## Y6Ga2N [Fm-3m]
MACE-MPA-0 (machine-learned potential) results
softest optical mode frequency at q = 0 (negative if unstable): 15.93 cm⁻¹

## Fe2Al3Si [Fd-3m]
HISS results
calculated VBM–CBM gap: 0.00 eV

## MnCo2Ge [Fm-3m], +1.6% biaxial strain in (001), no Poisson relaxation
r²SCAN results
reflectance (589 nm): 43.36 %
refractive index n (λ = 589 nm): 4.333
k at 589 nm: 1.470
refractive index n (λ = 193 nm): 2.064
k at 193 nm: 1.785

## eta2-AlCu
SevenNet-0 (machine-learned potential) results
volume per atom: 14.0 Å³/atom
measured: volume 14.03 Å³/atom (diffraction)